First-principles data

corundum-type Co4Nb2O9; GGA-PBE; spin moment of Co 2.42 μB; vs experimental value: ordered moment = 2.82 μB (for Co, at 5 K, by neutron diffraction, on a single crystal)